Computed values

ReVS3Te [Pmn21] by optB88-vdW => volume 19.7 Å³/atom
Cu4MgGa [P-6m2], under 10 GPa pressure by PBE => volume 12.5 Å³/atom
NiCu [P4/nmm] by PBEsol => energy of formation 0.02 eV/atom
Pb4SeTe3 [P3m1] by PBE => mean electron mass 0.28 m_e
WS2 [P63/mmc], on the lattice of WSe2 by PBEsol => calculated band gap 0.64 eV; vs experiment: unstrained WS2 (P63/mmc): band gap 1.35 eV (indirect, bulk)
Pb2HfTiO6 [P4/mmm] by PBEsol => volume 13.1 Å³/atom
AuGa3 [Pm-3n] by r²SCAN (remark: doubtful) => density of states within about 0.2 eV of the Fermi level 0.389 states/eV per atom
B3 AgBr, biaxially strained by +0.5% in the (001) plane by GFN1-xTB (tight binding) => volume 31.7 Å³/atom; vs experiment: unstrained AgBr (Fm-3m): volume 24.04 Å³/atom (diffraction)
Ti2WMoTe8 [P-6m2] by r2SCAN+rVV10 => density of states within about 0.4 eV of the Fermi level 0.329 states/eV per atom
Sn5ZnSSe5 [Pm] by PBE => hole mass (harmonic mean over directions) 0.656 m_e
CdZnS2 [P3m1] by vdW-DF-cx => shear modulus (Hill average) 21.80 GPa, Young's modulus (Hill average) 59.08 GPa, elastic constant C11 93.33 GPa, elastic constant C12 55.15 GPa, elastic constant C13 48.57 GPa
zinc-blende NbN [F-43m] by PBE (remark: doubtful: it includes the strain energy of another functional's geometry) => energy relative to the rocksalt structure 240.3 meV/atom
AgAuS [Fddd], biaxially strained by -1.2% in the (001) plane by PET-OMat-S (machine-learned potential) => volume 21.5 Å³/atom
Ti3MoSi4 [Pm], +3% uniaxial strain along [010] by PET-MAD-S 1.6 (machine-learned potential) => volume 14.6 Å³/atom
CoPt3SiGe3 [Pm] by MACE-MPA-0 (machine-learned potential) => bulk modulus 160 GPa
Ho3Co3As5 [C2/m] by PBE => volume 18.5 Å³/atom